Calculated properties

According to GGA-PBEsol, MnTeS2 (R-3m) (+2% biaxial (0001) strain at constant perpendicular cell length) has a net moment of 0.53 μB/atom. At the DFT-LDA level, PuSb (Fm-3m) shows a net moment of 2.50 μB/atom. As measured, PuSb (Fm-3m) has a saturation moment per atom of 0.34 μB (single crystal, 5 K, SQUID magnetization).